formula, symmetry, system, theory, remark, result, measured
Cd₅Hg₃S₈, "P3m1, trigonal", (0001)-plane biaxial strain: -2%, PET-MAD-S 1.6+D3(BJ) (machine-learned potential), -, lowest zone-center optical phonon frequency (negative if imaginary) 14.17 cm-1, -
alpha-N, Pa-3, at 2 GPa, vdW-DF3-opt1, doubtful: the result may have an error that comes from the set-up or the analysis, lowest zone-center optical phonon frequency (negative if imaginary) 24.36 cm-1, -
Hg₂Mg₂Se₃Te, "P4̄m2, tetragonal", -, GGA-PBEsol, doubtful: the gap is so narrow that the bands may be inverted, hole eff. mass (directional harmonic avg.) 0.096 m_e, -
Nb₃Al₂, "P4/mbm, tetragonal", -, optB88-vdW, doubtful: it includes the strain energy of another functional's geometry, E_form -0.26 eV/atom, -
ScAlF₆, "R3̄, rhombohedral", -, PET-MAD-S 1.6 (machine-learned potential), -, E_form -4.08 eV/atom, -
WTlOBr₄, "C2/m, monoclinic", "under biaxial strain of +1.6% in the (100) plane, other dimensions fixed", HSE, -, density of states within about 0.2 eV of the Fermi energy 0.513 states/eV per atom, -
CaLa2Ir, R3m, at 4 GPa, r²SCAN, -, lowest zone-center optical phonon frequency (negative if imaginary) 62.89 cm-1, -
ZrTiPdIn, P4mm, -, GGA-PBEsol, -, B_0 123 GPa, -
In₄Al₃As₂P₅, "R3m, rhombohedral", -, vdW-DF, -, calculated VBM–CBM gap 0.86 eV, -
CsAgC₂, "P4/mmm, tetragonal", -, DFT-LDA, without LO-TO splitting, highest-frequency Γ mode without LO–TO splitting 2023 cm-1, "CsAgC2 (P42/mmc): highest zone-centre phonon 1965 cm⁻¹ (powder, Raman)"
Hf₃TiC₂Ge₂, "P3m1, trigonal", -, rev-vdW-DF2, doubtful: it includes the strain energy of another functional's geometry, E_form -0.90 eV/atom, -
Cd₄SnS₅, "I4/mmm, tetragonal", -, GGA-PBEsol, -, E_form -0.53 eV/atom, -
Ca₂ScO₃, "Immm, orthorhombic", -, MS1, -, volume per atom 13.0 Å3/atom, -
Hf₂CdN, "Cmcm, orthorhombic", -, optB88-vdW, -, density of states within about 0.2 eV of the Fermi energy 0.462 states/eV per atom, -
CaHOF, "R3m, rhombohedral", (0001)-plane biaxial strain: +1.6%, r2SCAN+D4, -, ε(0) 5.3, -
TiCu, "P2₁/m, monoclinic", at the lattice parameters of TiPt, optB86b-vdW, -, total magnetic moment per atom 0.15 μ_B/atom, -
omega-phase Ti, -, -2.4% strain applied along the [11̄00] axis, r²SCAN, "doubtful: the average over energy may be far from the value at the Fermi level itself, and can even change the other way", density of states within about 0.2 eV of the Fermi energy 0.834 states/eV per atom, -
Hf₂N, "P3̄m1, trigonal", -, HSE12s, -, volume per atom 15.6 Å3/atom, -
Ti2Sn, P63/mmc, +1.5% biaxial strain in the (0001) plane, PET-OMat-S (machine-learned potential), -, volume per atom 18.9 Å3/atom, unstrained Ti2Sn (P63/mmc): volume 17.81 Å³/atom (diffraction)
TaCu₂Al₃, "P4/mmm, tetragonal", -, GGA-PBEsol, -, lowest zone-center optical phonon frequency (negative if imaginary) 88.75 cm-1; ρ_ph(300 K) in the ab plane 24.84 μΩ cm; ρ_ph(300 K) along c 26.23 μΩ cm; electron-phonon coupling constant λ 0.622; electron mean free path at 300 K 5.899 nm, -
HfSiC₂, "Pmn2₁, orthorhombic", -, BLYP, -, calculated VBM–CBM gap 0.00 eV, -
In₆P₃AsSb₂, "P3m1, trigonal", -1% strain applied along the [11̄00] axis, r²SCAN, -, "energy relative to the unstrained structure 0.526 meV atom⁻¹; σ (uniaxial, tension positive) -0.661 GPa", -
Y₂ScPt₆Pd₃, "C2/m, monoclinic", -, r²SCAN, -, density of states within about 0.4 eV of the Fermi energy 0.647 states/eV per atom, -
Y₅Ge, "C2/m, monoclinic", -, GGA-PBEsol, -, calculated density 4.894 g/cm³; mean NN distance 3.180 angstrom; cell length a 6.377 angstrom; unit-cell parameter b 3.566 angstrom; unit cell dimension c 15.59 angstrom; lattice parameter β (conventional cell) 98.17 degrees, -